crystal & symmetry & case & experiment & method & remark & top zone-centre optical mode [cm^-1] \\
\hline
tantala & Cmmm, #65 & -2% uniaxial deformation along [010] & - & PBEsol & without LO-TO splitting & 901 \\
TaZn$_{2}$ & Fd-3m, #227 & keeping the MgZn$_{2}$ lattice & - & r2SCAN & without LO-TO splitting & 286 \\
YGaAl$_{2}$N$_{4}$ & C2/m, #12 & keeping the YScAl$_{2}$N$_{4}$ lattice & - & PBEsol & without LO-TO splitting & 677 \\
15R-silicon carbide & - & - & highest zone-centre phonon = 965 cm⁻¹ (15R, Raman) & PBE & without LO-TO splitting & 911 \\
ordered Ge$_{0.9}$Si$_{0.1}$ & I-4m2, #119 & - & - & GFN1-xTB (tight binding) & without LO-TO splitting & 311 \\
HgZnSSe & P3m1, #156 & - & - & Stillinger-Weber (force field) & without LO-TO splitting & 409 \\
Sr2ZrHfO6 & P4mm & - & - & PBE & without LO-TO splitting & 755 \\
Co4NiRuCu2 & P2/m & - & - & PET-OMat-S (machine-learned potential) & without LO-TO splitting & 299 \\
AgAlTe2 & I-42d & +1.5% uniaxial strain along [100] & - & LDA & without LO-TO splitting & 315 \\
ZrCd$_{2}$ & I4/mmm, #139 & +3% biaxial (001) strain at constant perpendicular cell length & - & PET-OMAD-S (machine-learned potential) & without LO-TO splitting & 146 \\
zinc blende cadmium oxide & - & - & CdO (rocksalt, Fm-3m): highest zone-centre phonon = 262 cm⁻¹ (infrared measurements) & MACE-MPA-0 (machine-learned potential) & without LO-TO splitting & 309 \\
AlB$_{5}$As$_{6}$ & Amm2, #38 & - & - & GFN1-xTB (tight binding) & without LO-TO splitting & 946 \\
Cs2BaSnBr5Cl & Amm2 & - & - & MACE-MPA-0 (machine-learned potential) & without LO-TO splitting & 197 \\
Sc$_{2}$AlN$_{3}$ & Immm, #71 & -3% (001) biaxial strain & - & CHGNet 0.3.0+D3(BJ) (machine-learned potential) & without LO-TO splitting & 595 \\
WSiGe & P3$_{2}$12, #153 & uniaxial [0001] strain of +1.5%, laterally clamped & - & PBEsol & without LO-TO splitting & 340 \\
lead metastannate & P4mm, #99 & - & - & PBEsol & without LO-TO splitting & 645 \\